Sn6S5Se [#164] by r²SCAN -> volume 24.9 Å³/atom
SnCuO2 [P4mm] by rVV10 -> volume 16.2 Å³/atom
Mn2AsBr [#156] by DFT-LDA -> volume 20.8 Å³/atom
copper aluminum gallium oxide Cu2AlGaO4 [#164], -1% (0001) biaxial strain by TPSS -> volume 10.4 Å³/atom
copper gallium oxide [#36], -1.5% (001) biaxial strain by rev-vdW-DF2 -> volume 12.0 Å³/atom; vs experiment: unstrained CuGaO2 (R-3m): volume 11.32 Å³/atom (diffraction)
Li2AuGa [F-43m] by MS2 -> volume 14.5 Å³/atom; vs experiment: volume 14.81 Å³/atom (diffraction)
SnSiO4 [#164] by rigid-ion Morse (force field) -> volume 22.3 Å³/atom
Ta2SeS [#187] by PET-MAD-S 1.6 (machine-learned potential) -> volume 16.2 Å³/atom